Nb1 Re1 S6 W1, nanosheet, in-plane uniaxial ε = +0.5%, ⊥ shortest lattice translation by HSE06@PBE (remark: doubtful: the step to a band edge, which was taken from another method's bands, may not hold here) -> theoretical bandgap 1.85 eV
rhombohedral Al1 Ga1 O3 (R3) by PBE0@PBE -> theoretical bandgap 6.44 eV [measured: Al1 Ga1 O3 (alloy, R-3c): band gap 6.45 eV (film, XPS energy-loss onset)]
Mg2HfSnO6 (P4/mmm) by r2SCAN meta-GGA -> theoretical bandgap 1.49 eV
tetragonal O3 Pb1 Ti1 (P4mm), +3.6% biaxial (001) strain at constant perpendicular cell length by r2SCAN meta-GGA -> theoretical bandgap 2.12 eV